First-principles data

Compound	Space group	Case	Theory	Calculated minimum vertical band gap [eV]	experiment
Sn2GeS2Se4	Cm	-	PBE+D3(BJ)	0.454	-
WSeS	C2/m	-	r2SCAN+D3(BJ)	1.655	WSeS (alloy, P63/mmc): optical gap = 1.77 eV (1 layer, micro-photoluminescence peak)
NbYO4	P2/c	(001) surface, 7.9 Å film	PBE0@PBE	6.442	bulk NbYO4 (monoclinic fergusonite, C2/c): band gap = 4.56 eV (powder, 300 K, diffuse reflectance)
Cu2BaS2	I4/mmm	-	rev-vdW-DF2	0.233	Cu2BaS2 (α, Pnma): band gap = 2.3 eV
zinc-blende GaP	F-43m	(110) surface, 3.8 Å film	HSE06@PBE	2.833	bulk GaP (F-43m): smallest direct gap = 2.78 eV (298 K, at zone centre)
Hf2S3Se	Cm	-	r2SCAN+D3(BJ)+SOC	1.111	-
α-GeSe	Pnma	isolated sheet, 3 layers	HSE06@PBE	1.434	GeSe (Pnma): smallest direct gap = 1.52 eV (nanostructure, 4 layers, diffuse reflectance)
CaH2O2	P-3m1	-	r2SCAN+D3(BJ)	4.968	-